La$_2$NiZnO$_6$ in C2/m, No. 12
functional: vdW-DF-cx
average volume per atom: 11 Å³ per atom

Cd3CaO4 in Cmmm, +0.5% biaxial strain in the (001) plane
functional: GGA-PBEsol
average volume per atom: 13 Å³ per atom

ZnSe in P6$_3$mc, No. 186
functional: PET-MAD-S 1.6+D3(BJ) (machine-learned potential)
average volume per atom: 22 Å³ per atom
measured: ZnSe (F-43m): volume = 22.76 Å³/atom (diffraction)

orthorhombic MnCoSi
functional: GGA-PBEsol
average volume per atom: 12 Å³ per atom
measured: volume = 12.27 Å³/atom (diffraction)